Computed values

* Sb₂InS₄Cl (space group P-1): DSH calculated E_gap 1.8 eV [measured: Sb2InS4Cl (C2/m): band gap 1.8 eV (UV-vis diffuse reflectance)]
* CrV (space group Fd-3m): PBEsol formation enthalpy -0.1 eV/atom
* Co4Ga3Al (space group P4/mmm), (110) surface, 6.0 Å film: PBEsol average DOS within approximately ±0.2 eV of the Fermi level 0.980 states/eV per atom
* AgLaSeTe (space group P2₁/c), silver-site cobalt, 25% Co doping: HSE06 calculated largest energy gap near the Fermi level 0.953 eV, calculated occupied-unoccupied gap 0.953 eV, total spin moment ms of the cell 2 μ_B, largest local spin magnetic moment μ_spin 1.946 μ_B